According to GGA-PBE, Pb2ZrTiO6 (Pmm2) (+1% biaxial strain in the (100) plane, other dimensions held) has a theoretical energy gap of 2.3 eV.
According to LDA, rock-salt lithium iodide (at 4 GPa) has an average volume per atom of 22 Å3/atom. Measurements on LiI (Fm-3m) at ambient pressure find a volume of 27.00 Å³/atom (diffraction).
According to LDA, NiAl2 (Fm-3m) has a mean density of states in a window of roughly ±0.2 eV centred on E_F of 0.419 states/eV per atom and an average band velocity magnitude at E_F of 9.097 10⁵ m/s.
According to GGA-PBEsol, O₈Ti₃Zr (Pmm2) (on the lattice of Hf3ZrO8) has an average nearest-neighbor distance of 1.942 angstrom and a mean distance between the titanium site and the 4 closest atoms of 1.941 angstrom.
According to LDA (VWN), RhIrAl2 (P4/mmm) has a mean density of states in a window of roughly ±0.2 eV centred on E_F of 0.277 states/eV per atom and an average band velocity magnitude at E_F of 4.484 10⁵ m/s.
At the PBE+D3(BJ) level, selenium disulfide (C2) (at 2 GPa) (remark: doubtful) shows a conduction-band effective mass of 0.25 m₀.
At the GGA-PBEsol level, CaO₆PbTi₂ (Cmcm) shows an average volume per atom of 12 Å3/atom.
At the GGA-PBE level, NiMoP2 (P63/mmc) (remark: without LO-TO splitting) shows a highest Γ-point phonon frequency of 382 cm^-1.
According to GGA-PBE, AlO₆Sc₂Y (R3) has a ΔE_f of -3.3 eV/atom.
According to rev-vdW-DF2, FeCo3 (P4/mmm) has a mean density of states in a window of roughly ±0.2 eV centred on E_F of 1.107 states/eV per atom, an average band velocity magnitude at E_F of 3.157 10⁵ m/s, a spin polarization near E_F of -57.06 % and a maximum local spin moment of 2.377 Bohr magnetons.
At the GGA-PBE level, a sheet of TiSTe shows a theoretical energy gap of 0.0 eV.
According to GGA-PBEsol, C₈Si₇Sn (Cm) (+0.5% biaxial strain in the (001) plane) has a maximum first-shell bond length around tin of 2.135 angstrom and an out-of-plane strain ε_⊥ for the (001) orientation of -0.159 %.
At the SevenNet-0 (machine-learned potential) level, AlGaN₂ (P3m1) (P3m1 order with 50% unlike pairs) shows a ΔE relative to the P3m1 ordered structure (25% unlike pairs) of 1.010 meV/atom.
At the GGA-PBE level, AlC₂TiV₂ (P6₃/mmc) shows an average volume per atom of 12 Å3/atom.
At the r²SCAN level, Ti3Se4 (C2/m) shows a mean density of states in a window of roughly ±0.2 eV centred on E_F of 0.568 states/eV per atom, a spin polarization near E_F of 45.67 % and a maximum local spin moment of 1.175 Bohr magnetons.
According to PBE+D3(BJ), NiPtTe₂ (R3m) has an average volume per atom of 21 Å3/atom.